When Fr4K2BiSb (space group P-6m2) is calculated with r2SCAN+rVV10 shifted to the HSE06 gap, the refractive index at 589 nm (E ⊥ c) is 1.19 and the nc(589 nm) is 2.05. When Y2Ti2O7 (space group P21) is calculated with r2SCAN shifted to the HSE06 gap, the 589 nm refractive index for polarization 4° off the c-axis is 2.16, the refractive index at 589 nm nearly normal to the bc plane is 2.19 and the refractive index for 589 nm light polarised parallel to the b-axis is 2.23. Measurements on Y2Ti2O7 (Fd-3m) find a refractive index of 2.34 (quoted bulk value). When C24H24FeN6O2S2 (space group P-1) is calculated with r2SCAN+rVV10 shifted to the HSE06 gap, the refractive index at 589 nm for light polarized at 26° to a is 1.58, the index of refraction at 589 nm along a principal axis tilted 49° from b is 2.05 and the 589 nm refractive index for polarization 36° off the c-axis is 2.30. When RbScVCl6 (space group P-31c) is calculated with r2SCAN+U+rVV10 shifted to the HSE06 gap, the refractive index at 589 nm (E ⊥ c) is 1.75 and the nc(589 nm) is 1.71. We ran r2SCAN+U shifted to the HSE06 gap on FePaTcO6 (space group P-31c) and found that its refractive index at 589 nm (E ⊥ c) is 2.88 and its nc(589 nm) is 2.68. When K2NiP2 (space group Cmcm) is calculated with r2SCAN shifted to the HSE06 gap, the refractive index na at 589 nm is 2.78, the refractive index for 589 nm light polarised parallel to the b-axis is 2.95 and the nc(589 nm) is 4.04. When C8H8CdN6S2 (space group P2_1/c) is calculated with r2SCAN+rVV10 shifted to the HSE06 gap, the 589 nm refractive index for polarization 27° off the c-axis is 1.70, the refractive index at 589 nm for light polarized at 45° to a is 1.82 and the refractive index for 589 nm light polarised parallel to the b-axis is 2.02. When La3FeInS7 (space group P6_3) is calculated with r2SCAN shifted to the HSE06 gap, the refractive index at 589 nm (E ⊥ c) is 2.45 and the nc(589 nm) is 2.47. We ran r2SCAN shifted to the HSE06 gap on Pt2In14Ga3O8F15 (space group R-3) and found that its refractive index at 589 nm (E ⊥ c) is 2.34 and its nc(589 nm) is 2.31. We ran r2SCAN shifted to the HSE06 gap on BaGaH5 (space group P2_1) and found that its nc(589 nm) is 1.94, its refractive index na at 589 nm is 1.94 and its refractive index for 589 nm light polarised parallel to the b-axis is 1.95. We ran r2SCAN+rVV10 shifted to the HSE06 gap on TlBaVS4 (space group P2_1/m) and found that its 589 nm refractive index for polarization 48° off the c-axis is 2.68, its refractive index at 589 nm for light polarized at 30° to a is 2.80 and its refractive index for 589 nm light polarised parallel to the b-axis is 2.82. When Rb2(H6TeO6)(SO4) (space group P2_1/c) is calculated with r2SCAN shifted to the HSE06 gap, the refractive index at 589 nm nearly normal to the ab plane is 1.57, the refractive index at 589 nm for light polarized at 7° to a is 1.58 and the refractive index for 589 nm light polarised parallel to the b-axis is 1.58. We ran r2SCAN+U shifted to the HSE06 gap on InWOF2 (space group P4/mmm) and found that its refractive index at 589 nm (E ⊥ c) is 2.73 and its nc(589 nm) is 2.89. We ran r2SCAN shifted to the HSE06 gap on AgScSe2 (space group P-42_1m) and found that its refractive index at 589 nm (E ⊥ c) is 3.82 and its nc(589 nm) is 3.86. When Cs4HfTe4 (space group I-42m) is calculated with r2SCAN+rVV10 shifted to the HSE06 gap, the refractive index at 589 nm (E ⊥ c) is 2.23 and the nc(589 nm) is 2.24. We ran r2SCAN+U shifted to the HSE06 gap on BaTmCo4O7 (space group P1) and found that its refractive index at 589 nm for light polarized at 50° to a is 2.25, its 589 nm refractive index for polarization 24° off the c-axis is 2.28 and its index of refraction at 589 nm along a principal axis tilted 21° from b is 2.41. We ran r2SCAN shifted to the HSE06 gap on Rb3NaOs2O8 (space group P-3m1) and found that its refractive index at 589 nm (E ⊥ c) is 1.92 and its nc(589 nm) is 1.97. We ran r2SCAN+rVV10 shifted to the HSE06 gap on Rb3SnS3 (space group C2/m) and found that its refractive index for 589 nm light polarised parallel to the b-axis is 2.08, its refractive index at 589 nm for light polarized at 20° to a is 2.08 and its 589 nm refractive index for polarization 46° off the c-axis is 2.10. When Rb3GaSe3 (space group C2/m) is calculated with r2SCAN+rVV10 shifted to the HSE06 gap, the 589 nm refractive index for polarization 35° off the c-axis is 2.02, the refractive index for 589 nm light polarised parallel to the b-axis is 2.10 and the refractive index at 589 nm for light polarized at 47° to a is 2.13. When Fe2OCl2 (space group Fddd) is calculated with r2SCAN+U shifted to the HSE06 gap, the refractive index na at 589 nm is 2.03, the refractive index for 589 nm light polarised parallel to the b-axis is 2.06 and the nc(589 nm) is 2.04. When CrVO3 (space group P-1) is calculated with r2SCAN+U shifted to the HSE06 gap, the index of refraction at 589 nm along a principal axis tilted 49° from b is 2.40, the 589 nm refractive index for polarization 39° off the c-axis is 2.47 and the refractive index at 589 nm for light polarized at 43° to a is 2.50. When NaAu(IO3)4 (space group P1) is calculated with r2SCAN shifted to the HSE06 gap, the refractive index at 589 nm for light polarized at 9° to a is 2.00, the index of refraction at 589 nm along a principal axis tilted 26° from b is 2.16 and the 589 nm refractive index for polarization 17° off the c-axis is 2.23. We ran r2SCAN shifted to the HSE06 gap on Ca2AgRuO6 (space group R3) and found that its refractive index at 589 nm (E ⊥ c) is 1.64 and its nc(589 nm) is 1.11. We ran r2SCAN+rVV10 shifted to the HSE06 gap on C10H10BCl3CuF4N2S2 (space group P-1) and found that its refractive index at 589 nm nearly normal to the ab plane is 1.70, its refractive index at 589 nm for light polarized at 13° to a is 1.84 and its index of refraction at 589 nm along a principal axis tilted 22° from b is 1.92. We ran r2SCAN shifted to the HSE06 gap on NaNdCu2F8 (space group I422) and found that its refractive index at 589 nm (E ⊥ c) is 1.49 and its nc(589 nm) is 1.51. When RbAgTmCl5 (space group C2/c) is calculated with r2SCAN+rVV10 shifted to the HSE06 gap, the refractive index at 589 nm for light polarized at 28° to a is 1.72, the 589 nm refractive index for polarization 44° off the c-axis is 1.75 and the refractive index for 589 nm light polarised parallel to the b-axis is 1.76. We ran r2SCAN+rVV10 shifted to the HSE06 gap on HgC4N2H4Cl2 (space group C2/m) and found that its 589 nm refractive index for polarization 18° off the c-axis is 1.80, its refractive index for 589 nm light polarised parallel to the b-axis is 1.92 and its refractive index at 589 nm for light polarized at 13° to a is 2.06. When 3R-tungsten diselenide is calculated with r2SCAN+rVV10 shifted to the HSE06 gap, the refractive index at 589 nm (E ⊥ c) is 4.63 and the nc(589 nm) is 3.22. In the lab, WSe2 (P63/mmc) shows a refractive index of 3.99 (at 1550 nm, in the basal plane, spectroscopic ellipsometry) and a refractive index of 4.5. When Tl2BiPuSe4 (space group P2/m) is calculated with r2SCAN+rVV10 shifted to the HSE06 gap, the refractive index at 589 nm for light polarized at 51° to a is 4.02, the 589 nm refractive index for polarization 33° off the c-axis is 4.10 and the refractive index for 589 nm light polarised parallel to the b-axis is 4.15. When CoCl2·4H2O (space group P2_1/c) is calculated with r2SCAN+U+rVV10 shifted to the HSE06 gap, the refractive index at 589 nm for light polarized at 18° to a is 1.63, the refractive index for 589 nm light polarised parallel to the b-axis is 1.64 and the 589 nm refractive index for polarization 38° off the c-axis is 1.68. When K3Ni2PaO6 (space group C2/m) is calculated with r2SCAN+U shifted to the HSE06 gap, the refractive index at 589 nm normal to the ab plane is 1.85, the refractive index for 589 nm light polarised parallel to the b-axis is 1.94 and the refractive index na at 589 nm is 1.94. When YHCl2 (space group P6_3/mmc) is calculated with r2SCAN+rVV10 shifted to the HSE06 gap, the refractive index at 589 nm (E ⊥ c) is 2.03 and the nc(589 nm) is 1.90.